Calculated properties

Formula	Space group	Case	Theory	Result	experiment
Ti2MoS5Se	Cm	lattice parameters set to W2MoS5Se values	rVV10	softest optical mode frequency at q = 0 (negative if unstable) 71.22 cm-1	-
MgGeF6	Fm-3m	-	PET-MAD-S 1.6 (machine-learned potential)	softest optical mode frequency at q = 0 (negative if unstable) -66.90 cm-1	-
CdHg2ZnS4	Cm	-0.5% uniaxial strain along [100]	GW (G0W0@HSE06)	computed minimum direct energy gap 1.512 eV	-
Ti2WCu	Fm-3m	-	MS-B86bl	electronic density of states near the Fermi level (within about 0.2 eV) 0.754 states/eV per atom; mean magnitude of the group velocity on the Fermi surface 3.725 10⁵ m/s	-
beryllium selenide	P-3m1	lattice parameters set to BeS values	HSE06+D3(BJ)	computed minimum direct energy gap 5.131 eV	unstrained BeSe (zincblende, F-43m): smallest direct gap 5.5 eV (direct gap at zone centre)
NaBC	P6_3/mmc	-1.5% (0001) biaxial strain	r2SCAN meta-GGA	lattice constant a 2.765 Å; c lattice constant 8.318 Å; crystal density 2.763 g/cm3; mean distance to the closest neighbouring atom 1.938 Å; shortest C–X distance (X in the first shell) 1.596 Å; maximum first-shell C–neighbour separation r_max 1.596 Å	-
V6RuCo	Pm-3	-	PET-OMat-S (machine-learned potential)	softest optical mode frequency at q = 0 (negative if unstable) 164.9 cm-1	-
Hf3Sb	Pm-3n	-	OFR2	electronic density of states near the Fermi level (within about 0.2 eV) 1.152 states/eV per atom	-
2H-AuAlO2	P6_3/mmc	-	r2SCAN meta-GGA	computed minimum direct energy gap 2.152 eV	-
barium fluosilicate	R-3m	uniaxial strain ε = +2% along [0001]	HSE06 hybrid DFT	average volume per atom 13.5 Å³ per atom	unstrained BaSiF6 (R-3m): volume 13.08 Å³/atom (diffraction)
Nb3Ni	Pm-3n	-	PBEsol+DMFT	largest lasting magnetic moment of any d shell in the paramagnetic regime 0.124 μB; highest instantaneous on-site magnetic moment of the d electrons 1.744 μB; quasiparticle mass renormalisation 1.205	-
HgGa4P4Se	R3m	-	r2SCAN meta-GGA	m_h* (harmonic average over directions) 0.317 m₀	-
V5Pd	Cmmm	uniaxial strain ε = -2.25% along [001]	DFT-LDA	electronic density of states near the Fermi level (within about 0.2 eV) 0.836 states/eV per atom; energy relative to the unstrained structure 4.649 meV per atom; longitudinal stress in uniaxial tension (+) or compression (−) -5.389 GPa	-
MoPd3	Pmmn	-	DFT (PBEsol)	electronic density of states near the Fermi level (within about 0.2 eV) 0.740 states/eV per atom; G_Hill 89.73 GPa; aggregate Young's modulus Y (VRH) 239.6 GPa; isotropic Poisson ratio (VRH) 0.335; longitudinal sound speed in the polycrystalline material 5.523 km/s; shear sound speed (polycrystalline) 2.750 km/s	-
RbHgInF6	P312	-	HSE06 hybrid DFT	computed bandgap energy 4.97 eV	-
Li2LaS3	P-3m1	-	WC	electronic density of states near the Fermi level (within about 0.2 eV) 0.800 states/eV per atom	-